We ran DFT-HSE06 on cubic zinc peroxide and found that its calculated energy band gap is 4.46 eV. As measured, ZnO2 (Pa-3) has a band gap of 4.6 eV (nanostructure, optical absorption).

When Ba₂SrAu₃O₆ (C2/m, No. 12) is calculated with DFT (LDA), the calculated energy band gap is 0.00 eV.

When Zr₂Rh₂BiSb (P4̄m2, No. 115) is calculated with B1WC, the calculated energy band gap is 1.78 eV.

When NaCaAt₃ (P6₃/mmc, No. 194) (at 1 GPa) is calculated with HSEsol, the calculated energy band gap is 2.33 eV.

We ran ωB97X on RbCdIrBr₄Cl₂ (C2, No. 5) (+2.4% biaxial strain in the (100) plane) and found that its calculated energy band gap is 8.34 eV.

When Hf₄TiS₆Se₄ (P3m1, No. 156) (-1% uniaxial strain along [1-100]) is calculated with HSE06+D3(BJ), the calculated energy band gap is 0.76 eV.

We ran DSH on GaAl2N3 (P-3m1) (at 2 GPa) and found that its calculated energy band gap is 4.93 eV. Measurements on GaAl2N3 (alloy, P63mc) find a band gap of 4.87 eV (film, optical transmittance and reflectance).

When Na₂GeMoN₄ (I4̄, No. 82) is calculated with M06, the calculated energy band gap is 3.74 eV.

When K₂NaTa₃O₉ (P3̄m1, No. 164) is calculated with DFT-HSE06, the calculated energy band gap is 3.63 eV.

When wurtzite indium phosphide (P6₃mc, No. 186) (-0.8% biaxial strain in the (11-20) plane) is calculated with WC, the calculated energy band gap is 0.65 eV. In the lab, InP (P63mc) shows a band gap of 1.42 eV (nanostructure, 300 K, photoluminescence).

When Ga₄AlP₄Sb (Imm2, No. 44) is calculated with B1WC, the calculated energy band gap is 1.51 eV.

When ZrMoCN (P6̄, No. 174) is calculated with DFT-HSE06, the calculated energy band gap is 0.00 eV.